Calculated properties

Task: estimate the SevenNet-l3i5 (machine-learned potential) result for tetragonal Cu2BaO2 (I4_1/amd, #141) (+3% uniaxial strain along [001]).
Answer: mean atomic volume 17.1 Å^3/atom
In the lab, unstrained Cu2BaO2 (I41/amd) shows a volume of 16.48 Å³/atom (diffraction).

Task: estimate the DFT-HSE06 result for monoclinic VMoS3Se (Pm, #6) (on the lattice of HfVS3Se).
Answer: theoretical band-gap energy 0.00 eV

Task: estimate the DFT-r2SCAN result for triclinic C7H6ClNO2 (P-1, #2) (remark: doubtful).
Answer: hole effective mass (harmonic mean over directions) 4.135 mₑ

Task: estimate the PET-OMat-S (machine-learned potential) result for tetragonal CuCsBr3 (I4/mmm, #139).
Answer: mean atomic volume 33.1 Å^3/atom
In experiments on CuCsBr3 (C2221), the volume is 30.98 Å³/atom (diffraction).